formula  space group  system  method  remark  calculated direct band gap [eV]  experimental value
AlGa3O6  R3, no. 146  under biaxial strain of +2% in the (0001) plane, other dimensions fixed  DFT-PBE  -  2.768  Al0.5Ga1.5O3 (alloy, monoclinic beta, C2/m): band gap 5.15 eV (film, XPS energy loss onset)
Ba8Bi4H2O  I4/mmm, no. 139  -  BLYP  -  0.540  -
AsGa2Al3N6  Cm  -  DFT-PBEsol  doubtful: the cell's symmetry or starting geometry may have kept it from a lower structure  1.326  -
Al2AsP  P3m1, no. 156  under biaxial strain of +3.6% in the (0001) plane, other dimensions fixed  HSE06@PBE  -  2.091  -
Cd2MgS3  P63mc, no. 186  -  WC  -  1.460  -
Sb2AsPO8  C2  -  DFT (LDA)  -  3.489  -
BaAl2TiO6  P4/mmm  on the lattice of BaAl2HfO6  DFT-HSE06  -  1.706  -
GeO8Ti3  P312, no. 149  -  DFT-HSE06  -  5.134  -
KNbO3  Pm-3m  -2.25% biaxial strain in the (110) plane  HSE06@PBE  -  3.904  -
Al6P5As  C222  -  DFT (LDA)  -  1.413  -
MgPbSSe  R3m, no. 160  -  revPBE  -  1.206  -
STO  R3m, no. 160  keeping the BaTiO3 lattice  GW (G₀W₀@LDA)  -  4.743  unstrained SrTiO3 (Pm-3m): smallest direct gap 3.74 eV (photoelectrolysis quantum efficiency)
C5Si4Sn  P3m1, no. 156  (0001) biaxial strain, ε = +0.75%  HSE06@PBE  -  3.446  -
Cl6Cs3Sc  Fm-3m, no. 225  -  DFT-PBEsol  -  4.162  -
HgPbSeTe  P63mc, no. 186  (0001) biaxial strain, ε = +2.4%  DFT-HSE06  -  0.816  -
zinc hexafluorostannate  Pm, no. 6  -  PBE0@PBE  -  4.789  -
aluminum niobate  P-4m2, no. 115  at a pressure of 6 GPa  DFT-PBE  -  2.366  -
Cl4CuIn  R-3m, no. 166  -  r2SCAN+D3(BJ)  -  1.030  -
tetragonal PbTiO3  P4mm  +1.2% biaxial strain in the (100) plane  DFT-PBE  -  2.806  -
lanthanum copper oxysulfide  P4/nmm, no. 129  (001) biaxial strain, ε = +1%  DFT-HSE06  -  2.878  unstrained LaCuOS (tetragonal layered LaCuOS-type, P4/nmm): band gap 3.14 eV (powder, optical absorption edge)
CuF4Sc  R-3m, no. 166  -  DFT-r2SCAN  -  1.143  -
wurtzite lithium iodide  -  under biaxial strain of -2.25% in the (0001) plane, other dimensions fixed  PBE+D3  -  4.600  LiI (P63mc): optical gap 6.12 eV (film, exciton spectrum)
F4NaTl  R-3m, no. 166  -  DFT-r2SCAN  -  3.995  -
O9Pb3SnTi2  Cm, no. 8  -  PBE+rVV10L  -  2.587  -
Al2HfO6Sr  R32, no. 155  -  DFT (LDA)  -  3.688  -
Cu2GaAlO4  C2/m  -  DFT-r2SCAN  -  1.715  -
AlIn2N3  Immm, no. 71  -  optB88-vdW  -  0.776  -
BrNaO6Sr2  Fm-3m, no. 225  -  HSE06@PBE  -  2.872  -
lanthanum tantalate  Cmmm, no. 65  keeping the YTaO4 lattice  DFT-HSE06  -  4.584  -
O6PbSrZr2  Amm2, no. 38  -  BLYP  -  3.338  -
LaH2F  P6/mmm  -2% uniaxial strain along [11-20]  HSE06@PBE  -  3.202  -
Ba2HfO6Zr  P4/mmm, no. 123  at a pressure of 4.5 GPa  GLLB-SC  -  6.509  -